Computed values

C16H14Cu2I2S2 in P-1; r2SCAN+rVV10; B/G ratio 2.13; longitudinal sound velocity 3.00 km s⁻¹; transverse sound velocity 1.61 km s⁻¹; mean sound velocity vm 1.80 km s⁻¹; TD 231 K; amorphous limit of the lattice thermal conductivity 0.64 W/m·K
FeMn2O6W in P1; r2SCAN+U; B/G ratio 2.81; longitudinal sound velocity 5.79 km s⁻¹; transverse sound velocity 2.84 km s⁻¹; mean sound velocity vm 3.19 km s⁻¹; TD 423 K; amorphous limit of the lattice thermal conductivity 1.3 W/m·K
GaSnSrZn2 in I4mm; r2SCAN (remark: metallic, and in good metals electrons carry most of the heat); B/G ratio 1.73; longitudinal sound velocity 4.03 km s⁻¹; transverse sound velocity 2.31 km s⁻¹; mean sound velocity vm 2.56 km s⁻¹; TD 272 K; amorphous limit of the lattice thermal conductivity 0.61 W/m·K
IrK2LuO6 in Fm-3m; r2SCAN (remark: metallic, and in good metals electrons carry most of the heat); B/G ratio 1.69; longitudinal sound velocity 6.06 km s⁻¹; transverse sound velocity 3.49 km s⁻¹; mean sound velocity vm 3.87 km s⁻¹; TD 484 K; amorphous limit of the lattice thermal conductivity 1.3 W/m·K
MgCd(NO2)4·2H2O in C2/c; r2SCAN; B/G ratio 2.43; longitudinal sound velocity 4.01 km s⁻¹; transverse sound velocity 2.07 km s⁻¹; mean sound velocity vm 2.32 km s⁻¹; TD 303 K; amorphous limit of the lattice thermal conductivity 0.88 W/m·K
ordered Hf0.25Zr0.75Rh in P4/mmm; r2SCAN (remark: metallic, and in good metals electrons carry most of the heat); B/G ratio 8.96; longitudinal sound velocity 4.47 km s⁻¹; transverse sound velocity 1.39 km s⁻¹; mean sound velocity vm 1.59 km s⁻¹; TD 182 K; amorphous limit of the lattice thermal conductivity 0.60 W/m·K
ruthenium dioxide in P21/c; r2SCAN; B/G ratio 1.99; longitudinal sound velocity 7.66 km s⁻¹; transverse sound velocity 4.20 km s⁻¹; mean sound velocity vm 4.68 km s⁻¹; TD 643 K; amorphous limit of the lattice thermal conductivity 1.9 W/m·K [observed: RuO2 (P42/mnm): Debye temperature = 650 K (calorimetric, heat capacity at 0.54-10 K)]
CuHfIr2 in P4/mmm; r2SCAN (remark: metallic, and in good metals electrons carry most of the heat); B/G ratio 2.28; longitudinal sound velocity 4.71 km s⁻¹; transverse sound velocity 2.48 km s⁻¹; mean sound velocity vm 2.77 km s⁻¹; TD 336 K; amorphous limit of the lattice thermal conductivity 0.89 W/m·K
Ru5TaTi6 in Immm; r2SCAN (remark: metallic, and in good metals electrons carry most of the heat); B/G ratio 2.37; longitudinal sound velocity 6.03 km s⁻¹; transverse sound velocity 3.14 km s⁻¹; mean sound velocity vm 3.51 km s⁻¹; TD 425 K; amorphous limit of the lattice thermal conductivity 1.1 W/m·K
Ga4IrRh2 in Cmmm; r2SCAN (remark: metallic, and in good metals electrons carry most of the heat); B/G ratio 2.75; longitudinal sound velocity 5.05 km s⁻¹; transverse sound velocity 2.50 km s⁻¹; mean sound velocity vm 2.80 km s⁻¹; TD 339 K; amorphous limit of the lattice thermal conductivity 0.92 W/m·K
F7Sr2V in P21/c; r2SCAN+U; B/G ratio 2.06; longitudinal sound velocity 5.44 km s⁻¹; transverse sound velocity 2.95 km s⁻¹; mean sound velocity vm 3.29 km s⁻¹; TD 414 K; amorphous limit of the lattice thermal conductivity 1.1 W/m·K
PtSi64 in R-3m; r2SCAN; B/G ratio 1.46; longitudinal sound velocity 8.56 km s⁻¹; transverse sound velocity 5.13 km s⁻¹; mean sound velocity vm 5.67 km s⁻¹; TD 621 K; amorphous limit of the lattice thermal conductivity 1.4 W/m·K
Li3Sn4Zn2 in P63/mmc; r2SCAN (remark: metallic, and in good metals electrons carry most of the heat); B/G ratio 1.55; longitudinal sound velocity 4.01 km s⁻¹; transverse sound velocity 2.36 km s⁻¹; mean sound velocity vm 2.62 km s⁻¹; TD 279 K; amorphous limit of the lattice thermal conductivity 0.63 W/m·K
Ba2CaPt4Zn3 in P-4m2; r2SCAN (remark: metallic, and in good metals electrons carry most of the heat); B/G ratio 4.45; longitudinal sound velocity 3.05 km s⁻¹; transverse sound velocity 1.27 km s⁻¹; mean sound velocity vm 1.44 km s⁻¹; TD 152 K; amorphous limit of the lattice thermal conductivity 0.39 W/m·K
SiTa2Te4 in P21/c; r2SCAN+rVV10; B/G ratio 1.47; longitudinal sound velocity 3.11 km s⁻¹; transverse sound velocity 1.85 km s⁻¹; mean sound velocity vm 2.05 km s⁻¹; TD 207 K; amorphous limit of the lattice thermal conductivity 0.44 W/m·K
BiCoO6Sb in P42nm; r2SCAN+U; B/G ratio 2.18; longitudinal sound velocity 6.09 km s⁻¹; transverse sound velocity 3.25 km s⁻¹; mean sound velocity vm 3.63 km s⁻¹; TD 472 K; amorphous limit of the lattice thermal conductivity 1.3 W/m·K